Calculated properties

Crystal & Symmetry & System & Functional & Remark & Theoretical minimum vertical band gap [eV] & expt. \\
\hline
trigonal ZrSe2 & P-3m1 & -4.5% strain applied along the [11-20] axis & GFN1-xTB (tight binding) & doubtful: it relaxed to a cell whose proportions differ from the given one's by over 8% & 0.018 & unstrained ZrSe2 (P-3m1): smallest direct gap 1.61 eV \\
monoclinic ZrSi5N8 & Pm & at the lattice parameters of GeSi5N8 & HSE06@PBE & - & 4.527 & - \\
monoclinic ordered Sn0.2Si0.3Ge0.5 & C2 & -3% strain applied along the [100] axis & GGA-PBE & - & 0.615 & - \\
tetragonal ordered Hf0.5Ti0.5O2 & I41/a & - & HSE & - & 5.100 & - \\
wurtzite ZnS & - & ε_biax = -2.4% in the (11-20) plane & r²SCAN & - & 2.673 & unstrained ZnS (2H, P63mc): band gap 3.91 eV (2 K, gap at Gamma) \\
YGa2AlN4 & Cm & - & MS2 & - & 2.042 & - \\
rhombohedral ordered MgS0.5Se0.5 & R3m & - & HSE06@PBE & - & 3.546 & - \\
MoSe2 & - & nanosheet & HSE03 & - & 1.744 & - \\
cubic CaCl2 & Fm-3m & - & HSE06@PBE & - & 6.413 & CaCl2 (Pnnm): band gap 10.5 eV (single crystal, XPS and quantum yield) \\
PbBr2 & Cmce & +1% biaxial strain in the (001) plane & PBE0@PBE & - & 4.130 & unstrained PbBr2 (Pnma): band gap 4.1 eV (8 K, two-photon excitation spectroscopy) \\
GaSbTe3 & - & sheet & HSE06@PBE & - & 0.789 & - \\
orthorhombic TiGeO4 & Cmmm & at 7.5 GPa & GGA-PBEsol & - & 1.263 & - \\
trigonal ordered CdS0.5Se0.5 & P3m1 & - & LDA & - & 0.343 & - \\
Ga2AlN3 & P3m1 & P3m1 order with 33% unlike pairs & GGA-PBEsol & - & 2.413 & Ga2AlN3 (alloy, P63mc): band gap 4.09 eV (film, photoluminescence peak) \\
tetragonal Ba2ZrSnO6 & P4/mmm & - & HSE06@PBE & - & 4.357 & BaZr0.5Sn0.5O3 (alloy, Pm-3m): band gap 4.2 eV (UV-vis diffuse reflectance at room temperature) \\
monoclinic ordered Si2.5Ge0.5N4 & Pm & ε_biax = +1.5% in the (001) plane & GGA-PBE & - & 3.932 & - \\
tetragonal HgIn2Te4 & I-4 & - & PBE+D3(BJ) & - & 0.621 & band gap 0.86 eV \\
tetragonal SrSnTi2O6 & P4/mmm & - & GGA-PBEsol & - & 1.606 & - \\
3C-SiC & - & - & rSCAN & - & 5.061 & smallest direct gap 6.0 eV (3C, 298 K) \\
hexagonal Cs3CuS & P63/mmc & at the lattice parameters of Cs3AgS & GGA-PBEsol & - & 1.759 & - \\
trigonal Ga6P5As & P3m1 & ε_biax = -1% in the (0001) plane & revPBE & - & 1.044 & - \\
Mg3PAs & Pmm2 & -3% biaxial strain in the (010) plane & HSEsol & - & 1.432 & - \\
AlBN2 & Pmm2 & at 1 GPa & HSE06@PBE & - & 3.870 & - \\
trigonal AlNO4 & P3121 & +3% shear deformation between [0001] and [1-100] & revPBE & - & 5.793 & - \\
InGaAl2P4 & R3m & -3% biaxial strain in the (0001) plane & HSE & - & 2.368 & - \\
orthorhombic ZrO2 & Pbcn & - & HSE06@PBE & - & 5.808 & ZrO2 (monoclinic, P21/c): smallest direct gap 5.3 eV (electron energy loss spectroscopy) \\
HgGa2Te4 & I-4 & - & HSE06@PBE & - & 1.270 & - \\
rhombohedral Ag2TaNbO6 & R3 & - & GGA-PBEsol & - & 1.710 & - \\
Ca3AsSb & Pm-3m & +2.4% uniaxial strain along [110] & vdW-DF-C09 & - & 0.354 & - \\
w-BN & P63mc & +1.2% uniaxial strain along [1-100] & GGA-PBE & - & 8.040 & BN (hexagonal (h-BN), P63/mmc): smallest direct gap 6.4 eV (film, 300 K, photocurrent spectroscopy) \\
Ga2AlP3 & I-4m2 & -0.75% biaxial strain in the (001) plane & HSE06@PBE & - & 2.561 & - \\
ordered W0.5Mo0.5Se2 & - & nanosheet, uniaxial strain εxx = +0.75%, x ∥ shortest lattice vector & revPBE & doubtful: the k-points may have missed a band edge, or a crossing of bands & 1.552 & - \\